DFT results

DFT (PBEsol) run on rhombohedral LaN3O6 (space group R3m, No. 160), Hf_La, substitution level 1/5 finished: calculated widest gap in the density of states around EF = 2.010 eV, calculated E_LUMO − E_HOMO = 0.000 eV
rev-vdW-DF2 run on hexagonal BN (space group P-6m2, No. 187), Si_B (site 1 of 2), substitution level 1/18 finished: calculated widest gap in the density of states around EF = 1.744 eV, calculated E_LUMO − E_HOMO = 1.056 eV [lab value: undoped BN (P-6m2): optical gap 6.04 eV (deep-UV cryogenic micro-photoluminescence of the exciton)]
DFT (PBE) run on trigonal BaCd2P2 (space group P-3m1, No. 164), neutral v_Ba, 30-atom supercell finished: calculated widest gap in the density of states around EF = 0.785 eV, calculated E_LUMO − E_HOMO = 0.000 eV [lab value: undoped BaCd2P2 (P-3m1): band gap 1.46 eV (powder, photoluminescence)]
DFT (PBEsol) run on MgCdZn4O6 (space group P1), Al substituting for Zn (site 4 of 4), 1 in 8 finished: calculated widest gap in the density of states around EF = 0.714 eV, calculated E_LUMO − E_HOMO = 0.000 eV